TiFe3O6 in R3 | DFT (PBEsol) | density of states within about 0.2 eV of the Fermi level: 0.560 states/eV per atom | spin polarisation near the Fermi level: -88.62 % | largest spin moment on one atom: 3.682 μB
HfTaSe4 in P-3m1 | rev-vdW-DF2 | formation energy: -1.0 eV per atom
SnO in Cmce, input geometry: Cmca, form 1 | hybrid DFT (HSE06) | calculated band gap: 1.9 eV; vs lab value: SnO (P4/nmm): band gap 0.7 eV (indirect, approximate)
half-Heusler ScNiSb in F-43m | DFT (LDA) (remark: doubtful: the gap is so narrow that the bands may be inverted) | electron effective mass: 0.84 electron masses
Heusler MnPd2Ge | DFT (PBE) | lowest optical phonon at the zone centre (negative if imaginary): 98.23 cm⁻¹
PbAsO3 in Fm-3m | DFT (PBE) | volume: 13 Å³ per atom
ordered Hf0.5Zr0.5O2 in P-4m2, +1.5% biaxial (001) strain at constant perpendicular cell length | SevenNet-0 (machine-learned potential) | energy relative to the unstrained cell: 8.778 meV/atom | mean in-plane stress, positive in tension: 7.980 GPa
L12 MnPt3 in Pm-3m | AM05 | magnetic moment: 1.0 μB per atom; vs lab value: saturation moment per atom 1.01 μB
GaSb in P4/mmm, P = 6 GPa | PET-OMAD-S (machine-learned potential) (remark: without LO-TO splitting) | highest zone-center phonon: 150 cm⁻¹; vs lab value: GaSb (F-43m): highest zone-centre phonon 226 cm⁻¹ (by Raman scattering, on a bulk sample)
PtWSe2Te2 in Pm | TPSS (remark: doubtful: it includes the strain energy of another functional's geometry) | formation energy: -0.1 eV per atom
K6TiMn2F18 in P-3m1 | PBE+U | formation energy: -3.1 eV per atom
FeO in I-4m2 | PBEsol+U | calculated band gap: 0.0 eV
Ag2Cu3PdSn2 in Pm | DFT (PBEsol) | density of states within about 0.2 eV of the Fermi level: 0.294 states/eV per atom
BaAg2Ga in R-3m, (0001) plane strained biaxially by +0.5% | PBE+D4 | density of states within about 0.2 eV of the Fermi level: 0.569 states/eV per atom
ordered Al1.5Ga0.5O3 in R-3, (0001) plane strained biaxially by -1% | DFT (PBEsol) | strain normal to the (0001) plane: 0.578 %
rhombohedral InSe, uniaxial [0001] strain of +3%, laterally clamped | PET-OMat-S+D3(BJ) (machine-learned potential) | lowest optical phonon at the zone centre (negative if imaginary): 35.18 cm⁻¹
ZrTiS2Se2 in P3m1, (0001) plane strained biaxially by -3% | PBE+D3(BJ)-ATM | energy relative to the unstrained cell: 16.14 meV/atom | mean in-plane stress, positive in tension: -4.420 GPa
SiGe3O8 in Pmm2 | DFT (PBE) | density: 5.614 g/cm³ | mean distance to the nearest neighbour: 1.842 Å | lattice constant a: 6.234 Å | lattice constant b: 6.239 Å | lattice constant c: 5.688 Å
Au2PbPSb in Amm2, +3.6% uniaxial deformation along [010] | PET-OMAD-S (machine-learned potential) | energy relative to the unstrained cell: 5.616 meV/atom | uniaxial stress, positive in tension: 1.888 GPa
Ag3CuNi2Sn2 in P-4m2, (001) plane strained biaxially by +0.8% | BLYP (remark: doubtful: it relaxed to a cell whose proportions differ from the given one's by over 8%) | volume: 18 Å³ per atom
YAgO3 in P63cm | SCAN | volume: 14 Å³ per atom
ScInAl2N4 in Pm | PET-MAD-S 1.6 (machine-learned potential) | lowest optical phonon at the zone centre (negative if imaginary): 124.9 cm⁻¹
Al8P7As in Cm | PET-OMAD-S (machine-learned potential) (remark: without LO-TO splitting) | highest zone-center phonon: 448 cm⁻¹
Al3PAs2 in P3m1, +1.5% [11-20]/[0001] shear strain | GLLB-SC | hole mass (harmonic mean over directions): 0.315 m_e
double perovskite Cs2AgSbCl6 | DFT (PBEsol) | calculated band gap: 1.3 eV
zinc-blende ZnS in F-43m | PBE+D3(BJ) (remark: without LO-TO splitting) | highest zone-center phonon: 279 cm⁻¹; vs lab value: highest zone-centre phonon 277 cm⁻¹ (Raman scattering at room temperature)
chalcopyrite CuGaS2 in I-42d | rSCAN | hole mass (harmonic mean over directions): 0.429 m_e; vs lab value: hole mass 0.69 m_e (chalcopyrite)
Fe5Co4Ni in R-3m | EAM (force field) | elastic constant C44: 55.74 GPa | Poisson's ratio (Hill average): 0.340 | longitudinal speed of sound in a polycrystal: 5.575 km/s | transverse speed of sound in a polycrystal: 2.746 km/s | elastic Debye temperature: 407.9 K
SrMn4Cu4As4 in I4/m | DFT (PBE) | volume: 17 Å³ per atom
MgCdCo2O4 in Pm | DFT (r2SCAN) (remark: not the ground state) | volume: 13 Å³ per atom
ordered Si0.1875Ge0.8125 in P3m1 | PET-OMat-S (machine-learned potential) | formation energy: 0.0 eV per atom
Sn2NF4I in Pmmm | PET-MAD-S 1.6 (machine-learned potential) | bulk modulus: 63 GPa